Compound; Symmetry; Theory; Volume [Å³/atom]; expt.
MgZnSe₂; R3m; MACE-MPA-0 (machine-learned potential); 25.5; -
Cs2HfCl6; Fm-3m; PBEsol; 30.6; -
In₂GaAlO₆; Cm; r²SCAN; 11.2; -
SrYTiB₂O₇; R3; PBEsol; 16.7; -
Mn₂FeCo₅; C2/m; PBEsol; 10.9; -
Y8Bi3SbS6; P-6m2; PET-OMat-S (machine-learned potential); 28.4; -
Ca₃GeN; Pm-3m; LAK; 22.5; volume 21.53 Å³/atom (diffraction)
ScVAlAs; Pmn21; PBEsol; 16.3; -
Si; C2/m; PBEsol; 20.8; Si (Fd-3m): volume 20.02 Å³/atom (diffraction)
monoclinic InGaO₃; -; PET-MAD-S 1.6 (machine-learned potential); 12.3; InGaO3 (P63/mmc): volume 11.42 Å³/atom (diffraction)
ZnInGaTe₄; I-4; PBE; 33.2; -
KIn₂Ga; F-43m; MACE-MPA-0 (machine-learned potential); 27.6; -
Cd₂SSe; P6₃mc; PET-OMAD-S (machine-learned potential); 26.4; -
Hg₂PBr; R3m; revPBE; 33.5; -
rutile-type PdF2; P42/mnm; SevenNet-l3i5 (machine-learned potential); 14.2; volume 13.87 Å³/atom (diffraction)
Sc₃InN₄; R-3m; MACE-MPA-0 (machine-learned potential); 11.9; -